Calculated properties

thortveitite-type In2Ge2O7 in C2/m, under 3 GPa pressure
functional: DFT-PBE
electron effective mass m*: 0.23 mₑ

CaPbZrTiO6 in Aem2
functional: LDA+U
remark: doubtful
harmonic average of the effective mass of holes over crystal directions: 2.849 mₑ

ordered Ta0.25Nb0.75Se2 in Cmmm
functional: MACE-MPA-0 (machine-learned potential)
remark: without LO-TO splitting
highest optical phonon frequency at Γ: 226 cm-1

ordered Mo0.5W0.5O3 in P4mm
functional: DFT-PBEsol
a-axis lattice constant: 5.304 Å
lattice parameter c: 3.963 Å
calculated density: 5.596 g/cm3
mean nearest-neighbor separation: 1.817 Å
shortest bond length from Mo to its first coordination sphere: 1.717 Å
first-shell Mo bond distance (max.): 1.891 Å

Ba2BiTaO6 in R-3, +2.4% biaxial (10-10) strain at constant perpendicular cell length
functional: HSE06@PBE
remark: doubtful: the cells may differ in a second way, such as a distortion that only some of them made, so their differences needn't come from the stated change
theoretical band-gap energy: 3.7 eV
observed: Ba2BiTaO6 (R-3): band gap 3.2 eV (film, 40 nm, optical absorption)

CdZnSe2 in R3m
functional: DFT-PBE
modulus of rigidity (Hill average): 19.46 GPa
polycrystalline Young's modulus (Hill): 51.58 GPa
stiffness matrix element C11: 77.39 GPa
stiffness matrix element C12: 34.50 GPa
stiffness matrix element C13: 31.99 GPa

FeCo2Sn3 in Cmmm, under uniaxial strain of +1% in the [100] direction, other dimensions fixed
functional: DFT-PBEsol
net magnetization: 0.3 μ_B/atom

Fe3Ag3Se4 in Cm
functional: DFT-PBEsol
average first-shell bond length around the Ag site: 2.744 Å

In3AlP2N2 in Imm2
functional: DFT-PBE
theoretical band-gap energy: 0.0 eV

V2MnCoP2 in R3m
functional: MACE-MPA-0 (machine-learned potential)
volume: 13 Å3/atom

ottemannite Sn2S3, under biaxial strain of +2% in the (010) plane
functional: HSEsol
theoretical smallest valence-to-conduction band gap at the same k-point: 1.344 eV

wurtz-stannite AgCd2GaS4
functional: PET-MAD-S 1.6 (machine-learned potential)
heat of formation: -0.7 eV atom⁻¹

NdS in Fm-3m, +2.4% uniaxial strain along [001]
functional: CHGNet 0.3.0 (machine-learned potential)
volume: 24 Å3/atom
observed: unstrained NdS (Fm-3m): volume 22.92 Å³/atom (diffraction)

ordered Ga0.5Al0.5N in P3m1, under biaxial strain of -0.8% in the (0001) plane
functional: DFT-PBE
strain energy per atom: 2.016 meV atom⁻¹
average in-plane stress (tensile positive): -3.531 GPa

GaAl2As3 in Imm2, under 1.5 GPa pressure
functional: DFT-PBEsol
εs: 12

Ge5Si3 in Pmm2, -1.5% uniaxial strain along [100]
functional: DFT-PBEsol
strain energy per atom: 2.167 meV atom⁻¹
σ_uniaxial (tensile > 0): -2.148 GPa

TiMo2NbSi4 in Pmm2
functional: DFT-r2SCAN
density of electronic states g(E) within roughly 0.2 eV on either side of the Fermi level: 0.476 states/eV per atom

MoSTe in P-3m1
functional: vdW-DF
theoretical smallest valence-to-conduction band gap at the same k-point: 1.206 eV

Ni2Al5 in R-3m, under biaxial strain of +0.8% in the (0001) plane
functional: DFT-PBEsol
volume: 14 Å3/atom

β-TaNO in P21/c, +0.75% uniaxial strain along [100]
functional: DFT (LDA)
a-axis lattice constant: 4.965 Å
lattice parameter b: 4.993 Å
lattice parameter c: 5.146 Å
calculated density: 11.16 g/cm3
mean nearest-neighbor separation: 2.016 Å
shortest bond length from O to its first coordination sphere: 2.004 Å
observed: TaNO (baddeleyite (monoclinic), P21/c): a = 4.967, b = 5.035, c = 5.183 Å (300 K, powder XRD, on the paper's own axes)

HgGeSb2 in R3m, under uniaxial strain of +1.6% in the [0001] direction, other dimensions fixed
functional: DFT-PBEsol
mean nearest-neighbor separation: 2.701 Å
shortest bond length from Sb to its first coordination sphere: 2.644 Å
first-shell Sb bond distance (max.): 2.839 Å

LuAgZnP2 in P3m1, +2% uniaxial strain along [0001]
functional: GW (G0W0@PBE)
remark: doubtful
theoretical band-gap energy: 0.8 eV

VCd7Ge in Cmmm
functional: DFT-PBE
a-axis lattice constant: 9.510 Å
lattice parameter b: 16.43 Å
lattice parameter c: 5.016 Å

Ca2Zr2Ni3O8 in I4/mmm
functional: DFT-PBE
density of electronic states g(E) within roughly 0.4 eV on either side of the Fermi level: 0.486 states/eV per atom

KFe2BiAs in I4mm, +0.75% biaxial strain in the (100) plane
functional: DFT-PBEsol
volume: 21 Å3/atom

InBAsSb in Pmm2
functional: MACE-MPA-0 (machine-learned potential)
remark: without LO-TO splitting
highest optical phonon frequency at Γ: 404 cm-1

HfO2 in P42/nmc, +2.25% biaxial strain in the (001) plane
functional: DFT-PBE
theoretical band-gap energy: 4.2 eV
observed: unstrained HfO2 (monoclinic, P21/c): band gap 6.0 eV (approximate)

PbSnBr4, two-dimensional structure
functional: HSE06@PBE
electron affinity χ: 4.1 eV

ordered AlP0.5As0.5 in Cm
functional: DFT-PBE
a-axis lattice constant: 6.883 Å
lattice parameter b: 11.93 Å
lattice parameter c: 6.882 Å
calculated density: 2.989 g/cm3
mean nearest-neighbor separation: 2.411 Å
lattice angle β of the conventional cell: 109.4 degrees

CuAlMo2Se8 in P2
functional: PET-MAD-S 1.6 (machine-learned potential)
minimum optical phonon frequency ω_min at the Γ point (imaginary modes negative): -118.2 cm-1

GaAl2AsSb2 in Pm, +1.5% shear strain between [010] and [100]
functional: PW91
electron effective mass m*: 0.04 mₑ

Cu5CoO4 in Aea2
functional: PBE+U
volume: 12 Å3/atom